Crystal & Space group & Functional & Volume per atom [Å³/atom] & observed \\
\hline
Sn2PO4 & C2 & r2SCAN+rVV10 & 17.9 & - \\
GdAg3Cl6 & C2 & r2SCAN+rVV10 & 24.6 & - \\
Mg2CdWN4 & Pmn2_1 & r²SCAN & 13.6 & - \\
alpha-bismuth octaborate & - & r²SCAN & 12.1 & volume 11.91 Å³/atom (293 K, diffraction) \\
TlTc(SO4)2 & R-3 & r²SCAN & 14.1 & - \\
BaAl2Ti2O8 & P-3 & r²SCAN & 16.4 & - \\
GaH2Cl3 & Cmcm & r2SCAN+rVV10 & 20.3 & - \\
Sr2Pd2Ga3 & C2/m & r²SCAN & 23.8 & - \\
CoIr3Si2 & Pmc2_1 & r²SCAN & 13.0 & - \\
Ca8Pt2Ga & C2/m & r²SCAN & 30.1 & - \\
epsilon-gallium monotelluride & - & r2SCAN+rVV10 & 30.4 & GaTe (C2/m): volume 29.94 Å³/atom (diffraction) \\
Nb5Mo4 & I4/mmm & r²SCAN & 16.8 & - \\
wesselsite (strontium copper tetrasilicate) & - & r2SCAN+U & 13.3 & volume 13.24 Å³/atom (298 K, diffraction) \\
Nb3VMn4 & P4/mmm & r²SCAN & 14.4 & - \\
Au7Sb3 & Immm & r²SCAN & 21.8 & - \\
K2ScNpSe4 & P2/m & r2SCAN+rVV10 & 28.0 & - \\
Zr5MnZn4 & P4/mmm & r²SCAN & 18.5 & - \\
Sr3Ag8Al3 & C2/m & r²SCAN & 22.3 & - \\
ScMgCuGa & F-43m & r²SCAN & 16.9 & - \\
MnH2I5 & P1 & r2SCAN+U+rVV10 & 30.9 & - \\
RbLiHg2Br6 & P1 & r2SCAN+rVV10 & 32.7 & - \\
NpHO & R-3m & r²SCAN & 14.0 & - \\
Y5Sc3As8 & R-3m & r²SCAN & 23.1 & - \\
Cs2CaZnBi2 & Ibam & r2SCAN+rVV10 & 39.2 & - \\